Q: What does PBE give for tetragonal Fe2CoNi in P4/mmm?
A: The average volume per atom is 11.3 Å^3/atom.

Q: What does LDA give for TiSnO4 in Cmmm (1 + 1 superlattice)?
A: The average volume per atom is 10.9 Å^3/atom.

Task: estimate the GFN1-xTB (tight binding) result for orthorhombic ordered In0.5Ga0.25Al0.25P in Pmm2.
Answer: average volume per atom 23.8 Å^3/atom

Task: estimate the PET-OMAD-S+D3(BJ) (machine-learned potential) result for monoclinic ZrCl4 in P2/c.
Answer: average volume per atom 25.6 Å^3/atom
Measurements on it find a volume of 27.82 Å³/atom (diffraction).

Q: What does MACE-MPA-0 (machine-learned potential) give for trigonal NbMoN2 in P-3m1?
A: The average volume per atom is 10.5 Å^3/atom.

Q: What does PBEsol give for SnGeSeS in Cm (2 + 2 superlattice)?
A: The average volume per atom is 23.5 Å^3/atom.

Task: estimate the LDA result for tetragonal ordered Rb0.5K0.5Cl in P4/mmm (1 + 1 superlattice).
Answer: average volume per atom 25.5 Å^3/atom

Task: estimate the LDA result for Nb2Mo2W2IrPt in P1 (2 + 2 superlattice).
Answer: average volume per atom 15.5 Å^3/atom

Task: estimate the PBE+D3(BJ) result for trigonal ordered ZnS0.5Te0.5 in P3m1.
Answer: average volume per atom 23.7 Å^3/atom

Task: estimate the PBE+D2 result for CoPd in P-6m2.
Answer: average volume per atom 12.9 Å^3/atom

Q: What does PET-MAD-S 1.6 (machine-learned potential) give for monoclinic ordered Sn0.5Ge0.5Te0.5Se0.5 in Cm (2 + 2 superlattice)?
A: The average volume per atom is 28.4 Å^3/atom.

Task: estimate the PBEsol result for MnP-type PdSi in Pnma.
Answer: average volume per atom 14.5 Å^3/atom
When it is measured, the volume is 14.51 Å³/atom (diffraction).